Simulation summary

MnSO3F2 in Cc
functional: r2SCAN+U
site magnetic moment (max.): 4.11 μB
magnetization: 0.00 T
energy of the lowest non-ferromagnetic order relative to the ferromagnetic state: -12 meV per magnetic atom

Cu6Fe2SnS8 in P-4m2
functional: DFT-PBE
site magnetic moment (max.): 2.57 μB
magnetization: 0.00 T

olivine Mn₂GeS₄
functional: DFT-r2SCAN
site magnetic moment (max.): 4.34 μB
magnetization: 0.00 T
energy of the lowest non-ferromagnetic order relative to the ferromagnetic state: -65 meV per magnetic atom
observed: ordered moment 4.7 μB (orthorhombic, for Mn, 4.2 K)

ScVO(BO3) in Pnma
functional: DFT-r2SCAN
site magnetic moment (max.): 2.15 μB
magnetization: 0.00 T
energy of the lowest non-ferromagnetic order relative to the ferromagnetic state: -34.7 meV per magnetic atom

KFeAs₂ in Cm
functional: DFT-r2SCAN
site magnetic moment (max.): 2.95 μB
magnetization: 0.00 T
absolute DOS spin polarization at EF: 0.0 %
energy of the lowest non-ferromagnetic order relative to the ferromagnetic state: -329.5 meV per magnetic atom

Li₂CrCl₄ in Cmmm
functional: r2SCAN+rVV10
site magnetic moment (max.): 3.43 μB
magnetization: 0.00 T
energy of the lowest non-ferromagnetic order relative to the ferromagnetic state: -18 meV per magnetic atom

Tl4CuO2I2 in Fmmm
functional: r2SCAN+rVV10
site magnetic moment (max.): 0.56 μB
magnetization: 0.00 T
energy of the lowest non-ferromagnetic order relative to the ferromagnetic state: -16.4 meV per magnetic atom

Ba₂MnTaO₆ in I4/mmm
functional: DFT-r2SCAN
site magnetic moment (max.): 3.25 μB
magnetization: 0.00 T
energy of the lowest non-ferromagnetic order relative to the ferromagnetic state: -12 meV per magnetic atom

Ru2MnSb in Fm-3m
functional: r2SCAN+rVV10
site magnetic moment (max.): 3.83 μB
magnetization: 0.00 T
absolute DOS spin polarization at EF: 0.0 %
energy of the lowest non-ferromagnetic order relative to the ferromagnetic state: -10 meV per magnetic atom
observed: ordered moment 4.4 μB (for Mn, neutron diffraction)

Mn₂RuP₂ in P4₂/nmc
functional: DFT-PBE
site magnetic moment (max.): 2.36 μB
magnetization: 0.90 T
absolute DOS spin polarization at EF: 5 %
energy of the lowest non-ferromagnetic order relative to the ferromagnetic state: 24 meV per magnetic atom

HeMn₂F₆ in C2
functional: r2SCAN+U
site magnetic moment (max.): 3.32 μB
magnetization: 0.81 T
absolute DOS spin polarization at EF: 100 %
energy of the lowest non-ferromagnetic order relative to the ferromagnetic state: 12.6 meV per magnetic atom

Ba2AlUO6 in Fm-3m
functional: DFT-HSE06
site magnetic moment (max.): 0.87 μB
magnetization: 0.00 T
energy of the lowest non-ferromagnetic order relative to the ferromagnetic state: 0.0 meV per magnetic atom

Mg₃NiO₄ in Pm3̄m
functional: DFT-HSE06
site magnetic moment (max.): 1.67 μB
magnetization: 0.00 T
energy of the lowest non-ferromagnetic order relative to the ferromagnetic state: -135 meV per magnetic atom

RbVCl₃ in P6₃/mmc
functional: PBE+U
site magnetic moment (max.): 2.46 μB
magnetization: 0.00 T
energy of the lowest non-ferromagnetic order relative to the ferromagnetic state: -88 meV per magnetic atom
observed: ordered moment 2.3 μB (for V, extrapolated to 0 K)

Ca₆NiCd₂ in Immm
functional: DFT-r2SCAN
site magnetic moment (max.): 0.07 μB
magnetization: 0.00 T
absolute DOS spin polarization at EF: 0.0 %
energy of the lowest non-ferromagnetic order relative to the ferromagnetic state: 1 meV per magnetic atom

PuZr₂Si₂Sb₂ in I4/mmm
functional: DFT-PBE
site magnetic moment (max.): 5.34 μB
magnetization: 0.44 T
absolute DOS spin polarization at EF: 40 %
energy of the lowest non-ferromagnetic order relative to the ferromagnetic state: 1 meV per magnetic atom

Na₅Fe₄(O₂)(PO₄)₅ in C2
functional: r2SCAN+U
site magnetic moment (max.): 3.94 μB
magnetization: 0.00 T
energy of the lowest non-ferromagnetic order relative to the ferromagnetic state: -31 meV per magnetic atom

BaCmF₆ in C2
functional: DFT-r2SCAN
remark: the magnetic order is undecided
site magnetic moment (max.): 5.52 μB
magnetization: 0.57 T

Gd2Cl3 in C2/m
functional: DFT-PBE
site magnetic moment (max.): 6.93 μB
magnetization: 0.00 T
energy of the lowest non-ferromagnetic order relative to the ferromagnetic state: -3 meV per magnetic atom
observed: Gd2Cl3 (phase not stated): ordered moment 5.5 μB (single crystal, for Gd, Gd1 site (octahedra bases), not saturated at 14.5 K, neutron diffraction)

Li₄GdHg₄ in I4/mmm
functional: DFT-r2SCAN
site magnetic moment (max.): 7.36 μB
magnetization: 0.51 T
absolute DOS spin polarization at EF: 6 %
energy of the lowest non-ferromagnetic order relative to the ferromagnetic state: 2393 meV per magnetic atom

BaFe(CN)₃ in P6₃/m
functional: r2SCAN+rVV10
remark: the magnetic order is undecided
site magnetic moment (max.): 1.07 μB
magnetization: 0.00 T
absolute DOS spin polarization at EF: 0.0 %
energy of the lowest non-ferromagnetic order relative to the ferromagnetic state: 0.0 meV per magnetic atom

TiBr₃ in P1̄
functional: r2SCAN+rVV10
site magnetic moment (max.): 0.83 μB
magnetization: 0.00 T
energy of the lowest non-ferromagnetic order relative to the ferromagnetic state: -5 meV per magnetic atom

Li₅V₃O₈ in C2/c
functional: r2SCAN+U
remark: the magnetic order is undecided
site magnetic moment (max.): 1.35 μB
magnetization: 0.00 T
energy of the lowest non-ferromagnetic order relative to the ferromagnetic state: -16 meV per magnetic atom

K8Cu3O8 in P-1
functional: DFT-r2SCAN
site magnetic moment (max.): 0.52 μB
magnetization: 0.00 T
energy of the lowest non-ferromagnetic order relative to the ferromagnetic state: -4 meV per magnetic atom

BaOs₂O₆ in P6₃/mcm
functional: DFT-r2SCAN
site magnetic moment (max.): 1.16 μB
magnetization: 0.00 T
energy of the lowest non-ferromagnetic order relative to the ferromagnetic state: -284 meV per magnetic atom

TiBr2F in P42/mmc
functional: r2SCAN+rVV10
remark: the magnetic order is undecided
site magnetic moment (max.): 0.68 μB
magnetization: 0.13 T
energy of the lowest non-ferromagnetic order relative to the ferromagnetic state: 0.0 meV per magnetic atom

Co3(PO4)2(OH)2 in P-1
functional: r2SCAN+U
site magnetic moment (max.): 3.07 μB
magnetization: 0.07 T
energy of the lowest non-ferromagnetic order relative to the ferromagnetic state: -26 meV per magnetic atom

Li₂Lu₂FeO₅ in P2₁/m
functional: r2SCAN+U
site magnetic moment (max.): 3.37 μB
magnetization: 0.00 T
energy of the lowest non-ferromagnetic order relative to the ferromagnetic state: -5 meV per magnetic atom

FeRh₃ in Pm3̄m
functional: DFT-r2SCAN
site magnetic moment (max.): 3.38 μB
absolute DOS spin polarization at EF: 15 %

Ca(O₂)₂ in I4/mmm
functional: DFT-r2SCAN
site magnetic moment (max.): 0.34 μB
magnetization: 0.36 T
absolute DOS spin polarization at EF: 100 %
energy of the lowest non-ferromagnetic order relative to the ferromagnetic state: 8 meV per magnetic atom

La₇Ni₂B₄C₇ in I4/mmm
functional: DFT-r2SCAN
site magnetic moment (max.): 0.09 μB
magnetization: 0.01 T
absolute DOS spin polarization at EF: 3 %
energy of the lowest non-ferromagnetic order relative to the ferromagnetic state: 0.0 meV per magnetic atom

Fe₂PoO₅ in P4/mmm
functional: r2SCAN+U
site magnetic moment (max.): 3.64 μB
magnetization: 0.00 T
energy of the lowest non-ferromagnetic order relative to the ferromagnetic state: -295 meV per magnetic atom